We ran DFT (PBE) on lead metasilicate in Pm-3m (+1.6% (111) biaxial strain) and found that its electron band mass is 0.26 m₀.
We ran DFT (r2SCAN) on InAuPdSn in F-43m and found that its E_f is 0.0 eV atom⁻¹.
We ran r2SCAN+SOC on α-CsSnI3 in Pm-3m (+1.6% uniaxial strain along [001]) and found that its V/N is 49 Å³/atom. Experiment gives unstrained CsSnI3 (Pnma) a volume of 43.59 Å³/atom (300 K, diffraction).
We ran DFT (PBEsol) on In5GaBi6 in P-4m2 (biaxially strained by +1.5% in the (100) plane, cell otherwise fixed) and found that its mean nearest-neighbour (NN) spacing is 3.086 Å, its minimum first-shell coordination distance d_min of Ga is 3.039 Å and its longest center-to-vertex distance in the Ga coordination polyhedron is 3.059 Å.
We ran HSE06@PBE on KAg2AsO4 in I-42m and found that its calculated direct gap Eg,dir is 2.634 eV.
We ran vdW-DF-C09 on Ba3Al2Si2 in Immm and found that its D(E) averaged from about 0.2 eV below to about 0.2 eV above EF is 0.528 states/eV per atom.
We ran LDA+U on YbTiWO6 in P4mm (remark: doubtful) and found that its D(E) averaged from about 0.2 eV below to about 0.2 eV above EF is 0.052 states/eV per atom.
When Mo6PbS8 Chevrel phase (-1.5% (0001) biaxial strain) is calculated with DFT (PBEsol), the lattice parameter along the a axis is 8.950 Å, the unit cell dimension c is 11.54 Å, the ρ is 6.466 g cm⁻³, the mean nearest-neighbour (NN) spacing is 2.420 Å, the minimum first-shell coordination distance d_min of Mo is 2.371 Å and the longest center-to-vertex distance in the Mo coordination polyhedron is 2.763 Å. Experimentally, unstrained Mo6PbS8 (Chevrel, R-3) has a density of 6.18 g/cm³. Experimentally, unstrained Mo6PbS8 (rhombohedral, R-3) has a = 9.2, c = 11.43 Å (hexagonal axes).